{"compound": "Sr2NiPdS4", "space_group": "C2/m", "method": "PET-OMat-S (machine-learned potential)", "lowest optical phonon at the zone centre (negative if imaginary) [cm⁻¹]": 40.01}
{"compound": "ordered Ba0.5Sr0.5LiSF", "space_group": "P4mm", "method": "vdW-DF2", "volume [Å³/atom]": 19.8}
{"compound": "CuNbO3", "space_group": "C2/m", "system": "+1.5% uniaxial strain along [100]", "experiment": "unstrained CuNbO3 (C2/m): band gap = 1.89 eV (powder, diffuse reflectance)", "method": "DFT-HSE06", "calculated band gap [eV]": 2.38}
{"compound": "C4H9N5", "space_group": "C2/c", "system": "-1.5% biaxial strain in the (001) plane, other dimensions held", "method": "optB88-vdW", "hole mass (harmonic mean over directions) [m_e]": 3.485, "energy relative to the unstrained cell [meV/atom]": 0.668, "mean in-plane stress, positive in tension [GPa]": -0.927}
{"compound": "ordered NaLiMg0.5Zn0.5Te2", "space_group": "Cm", "method": "PET-OMAD-S (machine-learned potential)", "volume [Å³/atom]": 26.5}
{"compound": "Ag4La3SbO4S4", "space_group": "I4mm", "method": "DFT-PBEsol", "calculated smallest direct gap [eV]": 1.784}
{"compound": "NiO", "space_group": "Fm-3m", "system": "+0.8% biaxial strain in the (001) plane", "experiment": "NiO (Fm-3m): highest zone-centre phonon = 399 cm⁻¹ (at room temperature, by infrared reflectivity, on a single crystal)", "method": "SevenNet-0 (machine-learned potential)", "remark": "not the ground state; without LO-TO splitting", "top optical phonon [cm-1]": 249}
{"compound": "Pd7PbP2", "space_group": "I4/mmm", "method": "PET-OMat-S (machine-learned potential)", "volume [Å³/atom]": 16.3}
{"compound": "Pd2Si3", "space_group": "P-4c2", "method": "LAK", "density of states within about 0.4 eV of the Fermi level [states/eV per atom]": 0.361}
{"compound": "Ti2ZnGa3", "space_group": "Cmmm", "system": "-1.5% uniaxial strain along [100]", "method": "HISS", "density of states within about 0.2 eV of the Fermi level [states/eV per atom]": 0.270}
{"compound": "Ba3Au2Zn2P4", "space_group": "P-3m1", "method": "DFT-r2SCAN", "density of states within about 0.4 eV of the Fermi level [states/eV per atom]": 0.147}
{"compound": "KRb2Ag3O6", "space_group": "C2/m", "method": "DSH", "calculated smallest direct gap [eV]": 3.687}
{"compound": "CuZr2Sb3", "space_group": "P-4m2", "system": "+2% biaxial strain in the (001) plane", "method": "DFT-PBEsol", "strain normal to the (001) plane [%]": -1.700}
{"compound": "C5FeO5", "space_group": "C2/c", "system": "at 1.5 GPa", "experiment": "C5FeO5 (C2/c) at ambient pressure: volume = 16.01 Å³/atom (diffraction)", "method": "PET-OMAD-S+D3(BJ) (machine-learned potential)", "volume [Å³/atom]": 13.6}
{"compound": "Fe6IrAl", "space_group": "R-3m", "method": "DFT-r2SCAN", "bulk modulus [GPa]": 176}
{"compound": "SrNb2O6", "space_group": "Pbcn", "system": "on the lattice of CaNb2O6", "method": "DFT-r2SCAN", "mean distance to the nearest neighbour [Å]": 1.910, "mean distance from the Sr site to its 6 nearest neighbours [Å]": 2.452}
{"compound": "TiWNiAl5", "space_group": "P2", "system": "+3% uniaxial strain along [010]", "method": "DFT-r2SCAN", "density of states within about 0.2 eV of the Fermi level [states/eV per atom]": 0.595, "energy relative to the unstrained cell [meV/atom]": 11.10, "uniaxial stress, positive in tension [GPa]": 7.878}
{"compound": "ordered BeBr1.5I0.5", "space_group": "Cm", "method": "MACE-MPA-0+D3(BJ) (machine-learned potential)", "volume [Å³/atom]": 28.9}
{"compound": "Cs2PdF3Cl", "space_group": "Amm2", "method": "PET-MAD-S 1.6 (machine-learned potential)", "remark": "without LO-TO splitting", "top optical phonon [cm-1]": 497}
{"compound": "ordered NaBr0.5I0.5", "system": "freestanding sheet", "method": "MS2", "remark": "doubtful", "ionization energy [eV]": 6.41}
{"compound": "Ba2HfTaO6", "space_group": "P4/mmm", "method": "PBEsol+SOC", "calculated band gap [eV]": 0.00}
{"compound": "Hf2ZrCo3", "space_group": "P4/mmm", "method": "DFT (LDA)", "remark": "doubtful", "elastic constant C44 [GPa]": 40.82, "Poisson's ratio (Hill average)": 0.399, "longitudinal speed of sound in a polycrystal [km/s]": 4.518, "transverse speed of sound in a polycrystal [km/s]": 1.852, "elastic Debye temperature [K]": 254.7}
{"compound": "AuCu", "space_group": "Pm-3m", "system": "-2.4% biaxial strain in the (001) plane", "experiment": "unstrained AuCu (P4/mmm): volume = 14.39 Å³/atom (diffraction)", "method": "DFT-r2SCAN", "volume [Å³/atom]": 14.6}
{"compound": "ordered Sc0.75Ga0.25N", "space_group": "P-6m2", "method": "DFT-PBEsol", "volume [Å³/atom]": 12.7}
{"compound": "Ga2Al4Sb5As", "space_group": "Cm", "method": "DFT-PBEsol", "mean electron mass [m_e]": 0.07}
{"compound": "ordered AgGaSe1.75Te0.25", "space_group": "P3m1", "method": "vdW-DF-cx", "density of states within about 0.4 eV of the Fermi level [states/eV per atom]": 0.471}
{"compound": "NaGaGeO4", "space_group": "I-4", "method": "DFT-PBEsol", "bulk modulus [GPa]": 47}
{"compound": "Rb2FeO4", "space_group": "Cmcm", "method": "PBE0", "net moment [μB/atom]": 0.29}
{"compound": "CBrN", "space_group": "Imm2", "experiment": "CBrN (Pmmn): formation enthalpy = 33.58 kcal/mol (298 K)", "method": "rVV10", "energy of formation [eV/atom]": 0.32}
{"compound": "ZrVSi", "space_group": "P-62m", "system": "on the lattice of ZrTiSi", "method": "DFT-PBEsol", "net moment [μB/atom]": 0.19}
{"compound": "ordered In0.75Ga0.25As", "space_group": "I4/mmm", "system": "at 1 GPa", "method": "DFT (LDA)", "density of states within about 0.2 eV of the Fermi level [states/eV per atom]": 0.550}
{"compound": "ScSF", "space_group": "P4/nmm", "method": "DFT-HSE06", "calculated smallest direct gap [eV]": 1.641, "shear modulus (Hill average) [GPa]": 61.68, "Young's modulus (Hill average) [GPa]": 159.4, "elastic constant C11 [GPa]": 201.4, "elastic constant C12 [GPa]": 101.4, "elastic constant C13 [GPa]": 81.65}